First-principles data

Crystal & Space group & Case & Theory & Remark & Result & observed \\
\hline
NbW2Mo & Pmmm & Ta substituting for Nb, 25% Ta & GGA-PBE & - & DOS within ~0.4 eV of E_F 0.458 states/eV per atom & - \\
Cs₄Te₅Se & Cm & - & revPBE & - & hole conductivity effective mass (directional harmonic mean) 1.985 mₑ & - \\
pyrite-type osmium diselenide & - & V(Se)⁰, simulation box of 24 atoms & r²SCAN & - & DOS within ~0.4 eV of E_F 0.182 states/eV per atom & - \\
(11-20) NiCu surface & P-6m2 & film thickness 8.6 Å & EAM (force field) & - & surface energy σ 2.75 J m⁻² & - \\
Sn₃GeO₄ & P2₁ & two-dimensional (2D) nanosheet, number of layers: 1 & revTPSS & - & theoretical bandgap energy 2.33 eV & - \\
(110) Co₃Fe₂Ni surface & Pmm2 & film thickness 6.0 Å & PET-OMat-S (machine-learned potential) & - & surface energy σ 2.10 J m⁻² & - \\
SnPtS₃Se & Pm & - & PET-OMAD-S+D3(BJ) (machine-learned potential) & without LO-TO splitting & highest phonon wavenumber at q = 0 (without LO–TO splitting) 325 1/cm & - \\
willemite-II trisilicon tetranitride & I-43d & O(N), 12.5% O doping & GGA-PBE & - & theoretical widest band gap in the vicinity of the Fermi level 3.044 eV; theoretical energy separation between the highest filled and lowest empty states 0.000 eV & undoped Si3N4 (amorphous): band gap = 5.0 eV (298 K) \\
scandium orthoaluminate & R3c & Zr(Sc), 25% Zr doping & LDA & - & theoretical widest band gap in the vicinity of the Fermi level 4.488 eV; theoretical energy separation between the highest filled and lowest empty states 0.000 eV & - \\
NbSeTe & P3m1 & neutral Nb interstitial, 36-atom cell, from the pure elements & PET-OMAD-S (machine-learned potential) & doubtful: it includes the strain energy of another functional's geometry & ΔE_f -0.52 eV & - \\
(11-20) AlB₂N₃ surface & P3m1 & film thickness 8.2 Å & revPBE+D3(BJ) & doubtful: it includes the strain energy of another functional's geometry & surface energy σ 2.05 J m⁻² & - \\
CeAgCuGe2 & I-4m2 & (100) surface, 4.2 Å film & GGA-PBE & - & surface energy σ 1.06 J m⁻² & - \\
Cu2HfP2 & P-3m1 & (0001) surface, 12.2 Å film & GGA-PBEsol & - & DOS within ~0.2 eV of E_F 0.171 states/eV per atom & - \\
Ge₂SeS & Pmc2₁ & two-dimensional (2D) nanosheet, thickness of 3 layers & LDA & - & theoretical min. direct gap 1.009 eV & bulk Ge2SeS (alloy, Pnma): smallest direct gap = 1.38 eV (polarised absorption and photoreflectance) \\
MgZnO2 & Cm & (010) surface, 6.6 Å film & HSE06@PBE & - & electron affinity (EA) 3.40 eV & - \\
Mo2N & P63/mmc & neutral C interstitial, 24-atom cell, Mo-rich & GGA-PBE & - & ΔE_f -0.55 eV & - \\
(100) BaLa₂Cl₈ surface & C2/m & film thickness 4.2 Å & PBE+D3(BJ) & - & IP 7.05 eV & - \\
SnGeBi₄Te₈ & C2/m & two-dimensional (2D) nanosheet, thickness of 2 layers & HSE06@PBE & - & theoretical min. direct gap 0.851 eV & - \\
(110) indium mononitride surface & F-43m & film thickness 14.1 Å & revTPSS & - & electron affinity (EA) 4.84 eV & InN (P63mc): electron affinity = 5.8 eV (approximate) \\
(010) PdPt₂Co₃O₆ surface & C2/m & film thickness 12.7 Å & GGA-PBEsol & - & net magnetic moment μ 0.10 Bohr magnetons per atom & - \\
MnP-type palladium monosilicide & Pnma & - & GGA-PBEsol & - & cell length a 5.543 angstrom; cell length b 3.454 angstrom; c-axis lattice parameter 6.076 angstrom; ρ 7.680 g/cm³; mean nearest-neighbor separation 2.430 angstrom; shortest interatomic distance 2.430 angstrom & a = 5.599, b = 3.381, c = 6.133 Å (diffraction, on the paper's own axes), density = 7.69 g/cm³ \\
rocksalt yttrium monoselenide & Fm-3m & Seᵢ⁰, simulation box of 32 atoms & r²SCAN & - & maximum host-atom displacement Δr_max 0.452 angstrom & - \\
lanthanum oxyselenide & P-3m1 & Sb(Se), on 1 of 6 sublattice sites & GGA-PBEsol & - & ΔE_sub 3.53 eV & - \\
LiI₃O₈ & P-4 & - & r²SCAN & - & electron band mass 1.29 mₑ & - \\